Computed values

## beta-Ga2O3 [C2/m], (100) surface, 17.9 Å film
HSE06@PBE results
CBM depth below vacuum: 4.36 eV
experimental value: electron affinity = 4 eV (single crystal, (100) face, photoemission spectroscopy)

## Al4GaAs5(100) surface [Imm2, #44], 8.0 Å film
DFT-PBE results
CBM depth below vacuum: 3.99 eV

## Sb2SeTe2 [R3m, #160], 2D sheet, 1 layer
HSE06@PBE results
remark: doubtful
CBM depth below vacuum: 3.82 eV

## CuPt-ordered In2PAs(11-20) surface [R3m, #160], 8.4 Å film
DFT (r2SCAN) results
CBM depth below vacuum: 3.92 eV

## orthorhombic lanthanum rhodate(001) surface, 10.9 Å film
DFT (r2SCAN) results
CBM depth below vacuum: 3.97 eV

## Be2MgAs2(11-20) surface [P-3m1, #164], 7.5 Å film
DFT-PBEsol results
CBM depth below vacuum: 3.78 eV

## YBiO2Te(100) surface [I4mm, #107], 7.8 Å film
r²SCAN+SOC results
CBM depth below vacuum: 2.93 eV

## Sc3Ga2N5 [C2/m], (100) surface, 13.5 Å film
DFT (r2SCAN) results
CBM depth below vacuum: 3.31 eV

## Ga2In3P3As2(010) surface [Imm2, #44], 6.1 Å film
DFT (LDA) results
CBM depth below vacuum: 5.08 eV

## Ga4AlAs5 [Imm2], (100) surface, 6.0 Å film
PBE+D3(BJ) results
CBM depth below vacuum: 4.62 eV

## Zn2STe(11-20) surface [R3m, #160], 4.0 Å film
DFT-PBEsol results
CBM depth below vacuum: 3.08 eV

## monoclinic hafnium oxide(001) surface [P21/c, #14], 10.6 Å film
DFT (r2SCAN) results
CBM depth below vacuum: 2.77 eV
experimental value: HfO2 (phase not stated): electron affinity = 2.5 eV

## ZnBi2Se4 [R-3m], sheet, 2 layers
LDA+U results
CBM depth below vacuum: 5.06 eV

## Na2H6SnO6 [R-3, #148], 2D sheet, 2 layers
PBE0@PBE results
CBM depth below vacuum: 1.41 eV

## β-magnesium chloride [P-3m1, #164], 2D sheet, 3 layers
r²SCAN+D3(BJ) results
CBM depth below vacuum: 1.83 eV

## AlGaIn2As3P(010) surface [Cm, #8], 8.2 Å film
PBE0@PBE results
CBM depth below vacuum: 3.42 eV